DFT results

r2SCAN predicts that intermetallic Au₇Cu [Fmmm] has an a of 5.791 angstrom, a b-axis lattice constant of 8.137 angstrom, a c-axis lattice parameter of 11.47 angstrom, a mass density of 17.73 g/cm^3 and a mean nearest-neighbor separation of 2.802 angstrom.
r2SCAN predicts that intermetallic HfAu₅Zn₄ [P4/mmm] (biaxially strained by -1% in the (001) plane) has an a of 3.113 angstrom, a c-axis lattice parameter of 16.76 angstrom, a mass density of 14.57 g/cm^3, a mean nearest-neighbor separation of 2.749 angstrom, a minimum first-shell distance around Zn of 2.728 angstrom and a maximum first-shell bond length around zinc of 2.742 angstrom.
Measurements on KMnCl3 (tetragonal perovskite) at ambient pressure find a density of 2.67 g/cm³ (flotation in toluene). HSE06 predicts that KMnCl3 [Pm-3m] (at 1 GPa) has an a of 4.994 angstrom, a mass density of 2.671 g/cm^3, a mean nearest-neighbor separation of 2.704 angstrom, a minimum first-shell distance around Cl of 2.497 angstrom, a maximum first-shell bond length around chlorine of 2.497 angstrom and a ΔV/V of -2.711 %.
Experiment gives InN (3C, F-43m) at ambient pressure a = 4.98 Å (298 K). Experiment gives InN (cubic, F-43m) at ambient pressure a density of 6.97 g/cm³ (X-ray). r2SCAN gives InN [F-43m] (at 15 GPa) an a of 4.855 angstrom, a mass density of 7.479 g/cm^3, a mean nearest-neighbor separation of 2.102 angstrom, a minimum first-shell distance around In of 2.102 angstrom, a maximum first-shell bond length around indium of 2.102 angstrom and a ΔV/V of -8.433 %.
Experiment gives Na3SbSe4 (I-43m) at ambient pressure a = 7.48 Å (powder XRD). PBEsol gives cubic Na₃SbSe₄ [I4̄3m] (P = 4.5 GPa) an a of 7.062 angstrom, a mass density of 4.777 g/cm^3, a mean nearest-neighbor separation of 2.652 angstrom, a minimum first-shell distance around Na of 2.918 angstrom, a maximum first-shell bond length around sodium of 2.918 angstrom and a ΔV/V of -13.02 %.
r2SCAN gives intermetallic SrCd₆ZnAg₃ [Amm2] (P = 4 GPa) an a of 4.485 angstrom, a b-axis lattice constant of 7.793 angstrom, a c-axis lattice parameter of 13.10 angstrom, a mass density of 8.348 g/cm^3, a mean nearest-neighbor separation of 2.765 angstrom and a minimum first-shell distance around Cd of 2.672 angstrom.
HSE06 gives CdCu₂GeS₂Te₂ [Fmm2] (+0.75% uniaxial deformation along [001]) an a of 8.197 angstrom, a b-axis lattice constant of 8.345 angstrom, a c-axis lattice parameter of 11.38 angstrom, a mass density of 5.389 g/cm^3, a mean nearest-neighbor separation of 2.416 angstrom and a minimum first-shell distance around Cd of 2.636 angstrom.
HSE06 predicts that Al₂As₃In₂P [Cmm2] has an a of 8.226 angstrom, a b-axis lattice constant of 8.251 angstrom, a c-axis lattice parameter of 5.840 angstrom, a mass density of 4.519 g/cm^3, a mean nearest-neighbor separation of 2.470 angstrom and a minimum first-shell distance around In of 2.561 angstrom.
r2SCAN predicts that GeSi3C3 [R3m] (at 5 GPa) has an a of 2.983 angstrom, a c-axis lattice parameter of 64.10 angstrom, a mass density of 3.890 g/cm^3, a mean nearest-neighbor separation of 1.905 angstrom, a minimum first-shell distance around Ge of 1.900 angstrom and a maximum first-shell bond length around germanium of 2.983 angstrom.
HSE06 gives Cd6S2SeTe3 [P3m1] an a of 4.428 angstrom, a c-axis lattice parameter of 21.77 angstrom, a mass density of 5.391 g/cm^3, a mean nearest-neighbor separation of 2.664 angstrom, a minimum first-shell distance around Te of 2.785 angstrom and a maximum first-shell bond length around tellurium of 2.835 angstrom.
r2SCAN gives zirconium titanium iron arsenide (Zr₂Ti₂Fe₂As₃) [Amm2] an a of 3.783 angstrom, a b-axis lattice constant of 10.95 angstrom, a c-axis lattice parameter of 6.657 angstrom, a mass density of 7.400 g/cm^3 and a mean nearest-neighbor separation of 2.523 angstrom.
r2SCAN gives molybdenum chromium carbide (MoCr₂C) [Cmcm] an a of 2.930 angstrom, a b-axis lattice constant of 8.532 angstrom, a c-axis lattice parameter of 6.707 angstrom, a mass density of 8.398 g/cm^3, a mean nearest-neighbor separation of 2.130 angstrom and a minimum first-shell distance around Mo of 2.286 angstrom.
r2SCAN gives Ba2Mg4GaSn3 [P-4m2] (+0.5% uniaxial strain along [001]) an a of 4.818 angstrom, a c-axis lattice parameter of 12.25 angstrom, a mass density of 4.657 g/cm^3, a mean nearest-neighbor separation of 3.045 angstrom, a minimum first-shell distance around Ga of 2.883 angstrom and a maximum first-shell bond length around gallium of 2.883 angstrom.
r2SCAN predicts that MgNi2O5 [Cmcm] (no spin) has an a of 3.630 angstrom, a b-axis lattice constant of 10.62 angstrom, a c-axis lattice parameter of 10.36 angstrom, a mass density of 3.689 g/cm^3 and a mean nearest-neighbor separation of 1.750 angstrom.
r²SCAN+rVV10 gives WO2F2 [Cmcm] an a of 5.438 angstrom, a b-axis lattice constant of 5.472 angstrom, a c-axis lattice parameter of 8.299 angstrom and a mass density of 6.827 g/cm^3.
r2SCAN predicts that intermetallic AgIn₆Bi [P4/mmm] has an a of 4.835 angstrom, a c-axis lattice parameter of 8.843 angstrom, a mass density of 8.079 g/cm^3 and a mean nearest-neighbor separation of 3.220 angstrom.
Experiment gives unstrained SnTi3 (D0_19, Ni3Sn type, P63/mmc) a = 5.916, c = 4.764 Å. Experiment gives unstrained SnTi3 (P63/mmc) a density of 6 g/cm³. r2SCAN gives hexagonal SnTi₃ (-0.75% uniaxial deformation along [0001]) an a of 5.902 angstrom, a c-axis lattice parameter of 4.717 angstrom, a mass density of 6.122 g/cm^3, a mean nearest-neighbor separation of 2.903 angstrom, a minimum first-shell distance around Ti of 2.896 angstrom and a maximum first-shell bond length around titanium of 2.990 angstrom.
HSE06 predicts that InAl4AsPSb3 [P1] has an a of 4.239 angstrom, a b-axis lattice constant of 7.308 angstrom, a c-axis lattice parameter of 9.499 angstrom, a mass density of 4.288 g/cm^3 and a mean nearest-neighbor separation of 2.535 angstrom.
Experimentally, S (P21/c) has a = 9.68, b = 7.641, c = 9.409 Å (163 K, X-ray structure analysis, on the paper's own axes). Experimentally, unstrained S (monoclinic, P21/c) has a density of 2 g/cm³ (298 K). r²SCAN+D3(BJ) gives S [P21/c] (-3.6% biaxial strain in the (100) plane) an a of 10.07 angstrom, a b-axis lattice constant of 7.420 angstrom, a c-axis lattice parameter of 8.990 angstrom, a mass density of 2.260 g/cm^3, a mean nearest-neighbor separation of 2.002 angstrom and a minimum first-shell distance around S of 1.974 angstrom.
r²SCAN+D3(BJ) gives HfSTe₇Zr₃ [P3m1] (P = 1.5 GPa) an a of 3.896 angstrom, a c-axis lattice parameter of 25.86 angstrom, a mass density of 6.728 g/cm^3, a mean nearest-neighbor separation of 2.825 angstrom, a minimum first-shell distance around S of 2.568 angstrom and a maximum first-shell bond length around sulfur of 2.568 angstrom.
r²SCAN+D3(BJ) predicts that C₁₈H₁₂Br₄ [P1̄] (P = 8 GPa) has an a of 6.149 angstrom, a b-axis lattice constant of 6.730 angstrom, a c-axis lattice parameter of 8.449 angstrom, a mass density of 2.844 g/cm^3, a mean nearest-neighbor separation of 1.225 angstrom and a minimum first-shell distance around C of 1.073 angstrom.
HSE06 predicts that lead zirconium tin oxide (Pb₂ZrSnO₆) [Pmm2] (biaxially strained by +1% in the (001) plane) has an a of 4.168 angstrom, a b-axis lattice constant of 5.863 angstrom, a c-axis lattice parameter of 5.856 angstrom, a mass density of 8.359 g/cm^3, a mean nearest-neighbor separation of 2.103 angstrom and a minimum first-shell distance around Sn of 2.015 angstrom.
HSE06+D3 predicts that ScSe₃Si [R3̄] (biaxially strained by +3% in the (0001) plane) has an a of 6.667 angstrom, a c-axis lattice parameter of 20.22 angstrom, a mass density of 3.967 g/cm^3, a mean nearest-neighbor separation of 2.381 angstrom, a minimum first-shell distance around Se of 2.299 angstrom and a maximum first-shell bond length around selenium of 2.299 angstrom.
Measurements on Kr (fcc, Fm-3m) at ambient pressure find a = 5.68 Å (82 K). Measurements on Kr (solid, Fm-3m) at ambient pressure find a density of 2.82 g/cm³ (110 K). HSE06+D3 gives Kr [Fm3̄m] (P = 3 GPa) an a of 5.210 angstrom, a mass density of 3.935 g/cm^3, a mean nearest-neighbor separation of 3.684 angstrom, a minimum first-shell distance around Kr of 3.684 angstrom, a maximum first-shell bond length around krypton of 3.684 angstrom and a ΔV/V of -35.16 %.
r2SCAN gives Sb₂Sc₂Se₃Te₃ [Imm2] an a of 3.868 angstrom, a b-axis lattice constant of 5.540 angstrom, a c-axis lattice parameter of 26.41 angstrom, a mass density of 5.592 g/cm^3 and a mean nearest-neighbor separation of 2.803 angstrom.
r2SCAN predicts that Sr2HfTiSe6 [P4mm] (at 1 GPa) has an a of 5.080 angstrom, a c-axis lattice parameter of 10.22 angstrom, a mass density of 5.509 g/cm^3, a mean nearest-neighbor separation of 2.666 angstrom, a minimum first-shell distance around Hf of 2.489 angstrom and a maximum first-shell bond length around hafnium of 2.738 angstrom.
r²SCAN+D3(BJ) predicts that HfS₈Se₂Sn₄ [C2/m] (biaxially strained by +3% in the (001) plane) has an a of 23.62 angstrom, a b-axis lattice constant of 3.786 angstrom, a c-axis lattice parameter of 8.372 angstrom, a mass density of 4.859 g/cm^3, a mean nearest-neighbor separation of 2.589 angstrom and a minimum first-shell distance around Se of 2.688 angstrom.
Experimentally, Cl2H4MnO2 (C2/m) has a = 7.406, b = 8.803, c = 3.688 Å (298 K, X-ray powder diffraction, on the paper's own axes). Experimentally, unstrained Cl2H4MnO2 (C2/m) has a density of 2.272 g/cm³ (pycnometry). r2SCAN gives Cl₂H₄MnO₂ [C2/m] (-3% uniaxial deformation along [001]) (remark: not the ground state) an a of 7.419 angstrom, a b-axis lattice constant of 8.696 angstrom, a c-axis lattice parameter of 3.573 angstrom, a mass density of 2.356 g/cm^3, a mean nearest-neighbor separation of 1.380 angstrom and a minimum first-shell distance around H of 0.976 angstrom.
r2SCAN gives intermetallic Au₅Zn₃ [P4/mmm] (biaxially strained by +1% in the (001) plane) an a of 3.270 angstrom, a c-axis lattice parameter of 12.13 angstrom, a mass density of 15.12 g/cm^3, a mean nearest-neighbor separation of 2.704 angstrom, a minimum first-shell distance around Au of 2.681 angstrom and a maximum first-shell bond length around gold of 3.270 angstrom.
HSE06 predicts that barium lead tin oxide (Ba₃PbSn₂O₉) [P3̄m1] has an a of 5.899 angstrom, a c-axis lattice parameter of 7.229 angstrom, a mass density of 7.628 g/cm^3 and a mean nearest-neighbor separation of 2.241 angstrom.
HSE06+D3 predicts that lithium bismuth oxide (LiBiO₂) [P4/nmm] has an a of 3.417 angstrom, a c-axis lattice parameter of 9.481 angstrom, a mass density of 7.436 g/cm^3 and a mean nearest-neighbor separation of 2.073 angstrom.
r²SCAN+D3(BJ) gives tantalum tungsten selenide (TaW₃Se₈) [Pmm2] an a of 3.339 angstrom, a b-axis lattice constant of 12.96 angstrom, a c-axis lattice parameter of 5.786 angstrom, a mass density of 9.047 g/cm^3, a mean nearest-neighbor separation of 2.539 angstrom and a minimum first-shell distance around W of 2.531 angstrom.